formula; space group; functional; energy of formation [eV/atom]; experiment
monoclinic strontium aluminate; -; B3LYP; -3.45; formation enthalpy -3.442 eV/atom (298 K, Barin's thermochemical tables)
cesium iodate; R3m; rev-vdW-DF2; -1.08; CsIO3 (phase not stated): formation enthalpy -526.3 kJ/mol (298 K)
scheelite-type calcium tungstate; -; r²SCANh; -2.85; formation enthalpy -387 kcal/mol (298 K)
orthorhombic tantalum(V) nitride; -; PBE+D3; -1.07; formation enthalpy -849.8 kJ/mol, or -1.101 eV/atom (powder, high-temperature oxide melt drop solution calorimetry)